formula; symmetry; system; functional; result; measured
Nb3B4; Immm; -; r²SCAN+D3(BJ)-ATM; density of states within about 0.2 eV of the Fermi level 0.276 states/eV per atom; -
Ag2CuSi; P4/mmm; -; DFT-r2SCAN; "density of states within about 0.2 eV of the Fermi level 0.305 states/eV per atom; mean Fermi velocity 9.718 10⁵ m/s; Drude plasma energy (mean over directions) 7.876 eV; Drude plasma energy (in the basal plane) 8.195 eV; Drude plasma energy (along c) 7.196 eV; resistivity times mean free path, ρλ (mean over directions) 8.995 10⁻¹⁶ Ω m²"; -
BaMn2Bi2; I4/mmm; at 1 GPa; DFT-PBEsol; "density of states within about 0.2 eV of the Fermi level 0.142 states/eV per atom; largest spin moment on one atom 3.776 μB"; BaMn2Bi2 (I4/mmm): ordered moment = 3.83 μB (for Mn, at 4 K, by neutron diffraction, on a single crystal)
In2Ga2N3Sb; R3m; -; DFT (LDA); density of states within about 0.2 eV of the Fermi level 0.148 states/eV per atom; -
MgYSiGe2; P3m1; -; DFT-HSE06; "density of states within about 0.2 eV of the Fermi level 0.255 states/eV per atom; elastic constant C11 75.01 GPa; elastic constant C12 88.12 GPa; elastic constant C13 40.48 GPa; elastic constant C33 109.2 GPa; elastic constant C44 40.62 GPa"; -
In3Te4; R-3m; +1.5% uniaxial strain along [1-100]; HISS+SOC; density of states within about 0.2 eV of the Fermi level 0.172 states/eV per atom; -
Ag5Sn; R32; +3.6% biaxial strain in the (10-10) plane, other dimensions held; MVS; density of states within about 0.2 eV of the Fermi level 0.278 states/eV per atom; -
WRu2In; P4/mmm; -; r²SCAN+D3(BJ)-ATM+SOC; "density of states within about 0.2 eV of the Fermi level 0.841 states/eV per atom; mean Fermi velocity 4.167 10⁵ m/s"; -